SrNiSi3 [I4mm] | r2SCAN meta-GGA | lattice constant a 4.173 Å | lattice constant c 9.774 Å; vs experiment: a = 4.193 Å (X-ray powder diffraction)
amorphous Ga2O3, O atom (neighbours Ga at 1.84 Å (which has 4 O), Ga at 1.85 Å (4 O), Ga at 2.09 Å (4 O); 2.84 Å from the defect) at an O vacancy holding one H (charge 0; as H on metal; the missing O was bonded to 3 Ga; nearest metals Ga at 1.8 Å, Ga at 1.8 Å, Ga at 2.5 Å, Ga at 3.1 Å and Ga at 3.4 Å) | r2SCAN meta-GGA (remark: a learned potential made the glass; this form is never the stable one in HSE06) | net s spin on the atom (in its PAW sphere) 0.010 electrons | net p spin on the atom (in its PAW sphere) 0.053 electrons
amorphous HfO2 with 6.7 OH per nm², reaction O-H* + Ru(tmm)(CO)3 → O-Ru(CO)3(tmm·H)* (Ru(tmm)(CO)3 = tricarbonyl(trimethylenemethane)ruthenium) at a full inhibitor layer of butylphosphonic acid (bound by BuPO3H2 + OH* → PC4H10O3* + H2O; 3.3 per nm²), less one molecule per cell,, 1.19 nm² cell, gas at 10 Pa | transition-state theory on rev-vdW-DF2//r²SCAN+rVV10 (remark: not checked against measurements; from a constrained structure, not a true saddle; one patch of a glass that a learned potential made; the true top may be higher; with estimated vibrations) | Arrhenius activation energy of the reaction from the adsorbed state (250 °C) 1.25 eV | log10 of the rate constant of the reaction from the adsorbed state in s⁻¹ (250 °C) -0.1 | log10 of the forward rate per site in s⁻¹, ignoring the reverse reaction (250 °C) -6.2
β-phase Si3N4 (0001) surface functionalized with NH2 at 6.0 groups/nm² and NH at 6.0 groups/nm², etch step (*N)2(*NH)SiBr + H2O(g) → (*N)2SiBr(OH)···*NH2 (H2O adding across the Si-N back bond (to *NH)), periodic slab with a lateral area of 1.50 nm² | r²SCAN+rVV10 (remark: this method missed its lab check on barriers; a lower path may exist; other bonds change too; the product isn't quite the equation's) | reverse barrier 2.68 eV